Crystal & Symmetry & System & experimental value & Method & Cell volume per atom [Å3/atom] \\
\hline
AgTi$_3$ & Pm$\bar{3}$n, #223 & -1% biaxial strain in the (001) plane & unstrained AgTi3 (P4/mmm): volume = 17.31 Å³/atom (diffraction) & OFR2 & 16.2 \\
Te$_2$AsPSe & C2/m, #12 & - & - & r²SCAN+D3(BJ) & 25.4 \\
Cu2HgSnSSe3 & Cm & - & - & LDA & 22.6 \\
Mg$_3$Hg$_2$S$_4$Se & R3m, #160 & - & - & r²SCAN+D4 & 24.4 \\